Calculated properties

Calculations on CoPd3 (space group P63/mmc) with r²SCAN yield a magnetic moment per atom of 0.8 μB per atom. Measurements on CoPd3 (alloy, Fm-3m) find a saturation moment per atom of 0.85 μB (magnetic induction). Calculations on FeCoPtNi (space group Pmmm) (+1% isotropic strain within the (001) plane) with PBEsol yield a computed band-gap energy of 0.0 eV. Calculations on PbMgSSe (space group R3m) with RPBE yield a computed minimum direct band gap of 2.168 eV. With r²SCAN, we obtain for In2Al3BN6 (space group P3m1) an atomic volume of 11 Å^3/atom.